DFT results

With DFT-PBE, we obtain for monoclinic gallium aluminum sulfide GaAlS$_{3}$ [C2/m, monoclinic] a mean atomic volume of 19.5 Å3/atom.

Calculations on the (10-10) facet of rhombohedral NiAl intermetallic [R-3m, rhombohedral] (film thickness 8.7 Å) with DFT-PBE yield an avg. NN distance r$_{NN}$ of 2.403 Å, a height difference between the highest and lowest nuclei in the film of 7.261 Å and a shortest interatomic distance d$_{min}$ of 2.351 Å.

Calculations on the point defect W$_{Nb}$ (3-fold site) in trigonal tantalum niobium nitride Ta$_{2}$NbN$_{3}$ [P3, trigonal] (1 out of 6) with DFT-PBEsol yield a unit-cell edge length a of 5.184 Å, a unit-cell parameter c of 5.782 Å, an average distance from the dopant site to its 3 nearest neighbors of 2.007 Å and a change in cell volume per atom of -0.230 %.

Experimentally, the (111) surface of Al (Fm-3m) has a work function of 4.25 eV (fcc, (111) face). With DFT-r2SCAN, we obtain for a fcc Al(111) slab (film thickness 16.3 Å) an E$_{vac}$ − E$_{F}$ of 4.08 eV.

Calculations on an orthorhombic ordered In$_{0.5}$Ga$_{0.5}$N(100) slab [Pmn2$_{1}$, orthorhombic] (film thickness 6.7 Å) with DFT-PBEsol yield an ionization potential (IP) of 5.56 eV.

Calculations on an orthorhombic hafnium titanium niobium nitride Hf$_{2}$Ti$_{2}$NbN$_{5}$(010) slab [Imm2, orthorhombic] (film thickness 8.8 Å) with DFT-PBE yield an E$_{vac}$ − E$_{F}$ of 2.63 eV.

With r2SCAN+D3(BJ), we obtain for Mg6Te5Se [P31m] an energy of mixing ΔE$_{mix}$ (reference states: MgTe and MgSe, both in space group P63mc) of 6.278 meV per atom.

With revTPSS, we obtain for orthorhombic ordered Al$_{0.5}$In$_{0.5}$P$_{0.25}$As$_{0.5}$Sb$_{0.25}$ [Pmm2, orthorhombic] a formation energy per atom of -0.23 eV/atom.

With r2SCAN+D3(BJ), we obtain for the neutral point defect V$_{P}$ (site 2 of 2) in orthorhombic ordered GaP$_{0.75}$As$_{0.25}$ [Amm2, orthorhombic] (vs. pure elements, 32 atoms/cell) (remark: doubtful: it includes the strain energy of another functional's geometry) a formation enthalpy of 3.92 eV.

As measured, BiKS2 (R-3m) has a volume of 27.18 Å³/atom (293 K, diffraction). Calculations on α-NaFeO2-type BiKS$_{2}$ with DFT-PBE yield a mean atomic volume of 27.9 Å3/atom.

With DFT (LDA), we obtain for the neutral point defect V$_{Au}$ in tetragonal CuAuSn intermetallic [I4/mmm, tetragonal] (calculated in a cell of 30 atoms) a density of states N(E) averaged over approximately E$_{F}$ ± 0.4 eV of 0.317 states/eV per atom.

With PBE0@PBE, we obtain for the point defect Bi$_{Se}$ in a sheet of ordered AlTe$_{0.5}$Se$_{0.5}$ (1 out of 9) a calculated HOMO-LUMO gap of 1.403 eV, a total spin moment per cell of 1 Bohr magnetons and a max. atomic spin moment m$_{s}$ of 0.173 Bohr magnetons.

With DFT-PBEsol, we obtain for the point defect In$_{Si}$ (site 4 of 4) in monoclinic nickel palladium silicide Ni$_{3}$PdSi$_{4}$ [Pm, monoclinic] (12.5% In doping) a density of states N(E) averaged over approximately E$_{F}$ ± 0.4 eV of 0.289 states/eV per atom.

With PET-OMat-S (machine-learned potential), we obtain for trigonal MoSSe [P-3m1, trigonal] (remark: doubtful: it includes the strain energy of another functional's geometry) a formation energy per atom of -0.75 eV/atom.

Calculations on Al5P4As [R3m] with SevenNet-l3i5 (machine-learned potential) (remark: without LO-TO splitting) yield a highest Γ-point phonon frequency of 427 cm-1.

With PBE+D3(BJ), we obtain for the point defect Ga$_{Sn}$ (site 2 of 2) in trigonal Sn$_{2}$TiS$_{3}$Se$_{3}$ [P3m1, trigonal] (1 out of 8) a calculated HOMO-LUMO gap of 0.000 eV.